First-principles data

Formula; Space group; System; Functional; Result; experiment
ScZr2ZnCu2Al3; Amm2; -; PET-OMAD-S (machine-learned potential); lowest zone-centre optic mode frequency (negative when imaginary) 122.5 1/cm; -
CrB-type NbB; -; +1.5% shear deformation between [001] and [010]; HSE; lowest zone-centre optic mode frequency (negative when imaginary) 218.2 1/cm; -
lanthanum tin germanide (La4SnGe3); Cm; -3% (010) biaxial strain; r²SCAN; lowest zone-centre optic mode frequency (negative when imaginary) 61.35 1/cm; -
intermetallic MgPd2Ga; P4/mmm; -; GGA-PBEsol; lowest zone-centre optic mode frequency (negative when imaginary) 100.4 1/cm; -
SrSnF6; P312; +5.4% shear strain between [11-20] and [1-100]; r2SCAN+D3(BJ)-ATM; "lowest zone-centre optic mode frequency (negative when imaginary) 44.41 1/cm; orientationally averaged electronic relative permittivity εr,∞ 1.992; polarization-averaged long-wavelength refractive index 1.411"; -
PtSeSO8; Cm; +1.6% biaxial strain parallel to (010), zero out-of-plane strain; PET-OMat-S+D3(BJ) (machine-learned potential); lowest zone-centre optic mode frequency (negative when imaginary) 40.57 1/cm; -
strontium titanium oxide (Sr4Ti3O10); I4/mmm; +1.6% (110) biaxial strain; r²SCAN; "lowest zone-centre optic mode frequency (negative when imaginary) -90.47 1/cm; orientationally averaged electronic relative permittivity εr,∞ 5.104; polarization-averaged long-wavelength refractive index 2.259"; unstrained Sr4Ti3O10 (I4/mmm): electronic permittivity = 4.7 (powder, infrared reflectivity fit)
HgSbP; Cm; -; r2SCAN+D3(BJ); lowest zone-centre optic mode frequency (negative when imaginary) 26.01 1/cm; -
intermetallic TiCu3; Pmmn; -3% strain along [010], no Poisson relaxation; EAM (force field); lowest zone-centre optic mode frequency (negative when imaginary) 82.20 1/cm; -
L21 MnRh2Ge; -; -; HSE; lowest zone-centre optic mode frequency (negative when imaginary) 178.2 1/cm; -
intermetallic TiAl2; Cmmm; -3% (100) biaxial strain; HSE03; lowest zone-centre optic mode frequency (negative when imaginary) 220.9 1/cm; -
KCaI2Br; P1; +3% biaxial strain parallel to (001), zero out-of-plane strain; r²SCAN; "lowest zone-centre optic mode frequency (negative when imaginary) 31.76 1/cm; orientationally averaged electronic relative permittivity εr,∞ 2.794; polarization-averaged long-wavelength refractive index 1.672"; -
MgPb2I6; C2/m; -3% uniaxial strain along [010]; HSE06+D3(BJ); lowest zone-centre optic mode frequency (negative when imaginary) 12.17 1/cm; -
V2Mn; I4/mmm; -; HSE; lowest zone-centre optic mode frequency (negative when imaginary) 251.5 1/cm; -
scandium tin telluride (ScSnTe3); P-31m; -; PET-OMat-S+D3(BJ) (machine-learned potential); lowest zone-centre optic mode frequency (negative when imaginary) 37.10 1/cm; -
shandite-type Ni3In2Se2; -; -1.5% (11-20) biaxial strain; r²SCAN; lowest zone-centre optic mode frequency (negative when imaginary) 80.52 1/cm; -